{"compound": "Be2LiGe2", "space_group": "#129", "method": "PET-MAD-S 1.6 (machine-learned potential)", "lowest zone-centre optic mode frequency (negative when imaginary) [1/cm]": 72.93}
{"compound": "CdCaGeP2", "space_group": "#186", "system": "+1% axial strain in the [11-20] direction", "method": "DFT (PBEsol)", "lowest zone-centre optic mode frequency (negative when imaginary) [1/cm]": 32.94}
{"compound": "cubic perovskite TiSrO3", "system": "ε_biax = +0.8% in the (110) plane", "method": "PET-OMAD-S (machine-learned potential)", "lowest zone-centre optic mode frequency (negative when imaginary) [1/cm]": -121.2}
{"compound": "ordered Mg0.5Zn0.5O", "space_group": "#166", "system": "ε_biax = -1% in the (0001) plane", "method": "MACE-MPA-0 (machine-learned potential)", "lowest zone-centre optic mode frequency (negative when imaginary) [1/cm]": 154.5}
{"compound": "ordered GaP0.2As0.8", "space_group": "#119", "method": "GFN1-xTB (tight binding)", "lowest zone-centre optic mode frequency (negative when imaginary) [1/cm]": 51.51}
{"compound": "β-Si3N4", "system": "input structure in space group P63/m", "method": "DFT (PBE)", "lowest zone-centre optic mode frequency (negative when imaginary) [1/cm]": 176.4, "⟨ε∞⟩": 4.272, "expt.": "electronic permittivity 4"}
{"compound": "AlBaSiH", "space_group": "#156", "system": "ε_biax = -2.4% in the (0001) plane, all other strains zero", "method": "DFT (PBE)", "lowest zone-centre optic mode frequency (negative when imaginary) [1/cm]": 142.4}
{"compound": "AgAlMo2O8", "space_group": "P2/c", "method": "PET-MAD-S 1.6 (machine-learned potential)", "lowest zone-centre optic mode frequency (negative when imaginary) [1/cm]": 59.62}